Computed values

1. HfSi₂C₃ (space group P3m1, no. 156): SevenNet-l3i5 (machine-learned potential) volume 12.9 Å³/atom
2. HfTi3Si4 (space group Pm), -1% biaxial strain in the (001) plane: DFT-PBEsol longest distance from Ti to its first shell of neighbours 2.821 Å, strain normal to the (001) plane 0.902 %
3. Mg₂ZnO₃ (space group Pmmm, no. 47), at a pressure of 4.5 GPa: HSE06@PBE theoretical band gap 4.48 eV
4. paraelectric LiTaO₃, at a pressure of 12 GPa: DFT-PBEsol volume 9.9 Å³/atom; vs expt.: LiTaO3 (R3c) at ambient pressure: volume 10.56 Å³/atom (diffraction)